Computed values

Task: estimate the GW (G0W0 from r²SCAN) result for Ga3Al2BN6 (P3m1, no. 156).
Answer: computed smallest direct gap 4.195 eV

Task: estimate the HSE06+D3(BJ) result for CuHSe (P-1, no. 2).
Answer: computed band gap 0.00 eV

Q: What does r2SCAN give for Mo2CrS2Se4 (P3m1) (remark: not the ground state; doubtful)?
A: The computed band gap is 0.00 eV.

In experiments on unstrained Ga2SeTe2 (defect zincblende with ordered vacancy planes, F-43m), the band gap is 1.22 eV (optical transmission and reflectance).
Task: estimate the GW (G0W0 from r²SCAN) result for Ga2SeTe2 (Cc, no. 9) (-1% isotropic strain within the (010) plane).
Answer: computed smallest direct gap 2.146 eV

Task: estimate the LDA result for NiPTe (P3m1, no. 156).
Answer: density of states within about 0.4 eV of the Fermi level 0.495 states/eV per atom

Q: What does LDA give for AuRhCuZn (F-43m)?
A: The volume is 13.3 Å³ per atom.

Task: estimate the PBEsol result for AgAlSiO4 (I-4).
Answer: shear modulus (Hill average) 31.61 GPa, Young's modulus (Hill average) 84.55 GPa, elastic constant C11 128.6 GPa, elastic constant C12 54.22 GPa and elastic constant C13 74.57 GPa

Q: What does PET-MAD-S 1.6 (machine-learned potential) give for V4AuSiC2 (P-6m2, no. 187)?
A: The shear modulus (Hill average) is 99.31 GPa, the Young's modulus (Hill average) is 254.2 GPa, the elastic constant C11 is 308.0 GPa, the elastic constant C12 is 115.1 GPa, the elastic constant C13 is 141.3 GPa and the elastic constant C33 is 322.2 GPa.

Q: What does PBEsol give for In2AlGaNSb3 (Pmm2)?
A: The formation energy is 0.09 eV per atom.

Q: What does r2SCAN give for Pd5Hg (Cmmm, no. 65)?
A: The formation energy is -0.12 eV per atom.

Task: estimate the PBEsol result for Nb4Ru3Mo2 (P-3m1, no. 164).
Answer: bulk modulus 246 GPa

Q: What does HSE06 give for Pb2AlTaO6 (Fm-3m, no. 225)?
A: The density is 9.910 g/cm³, the mean distance to the nearest neighbour is 2.105 Å, the lattice constant a is 7.838 Å and the mean distance from the Pb site to its 12 nearest neighbours is 2.771 Å.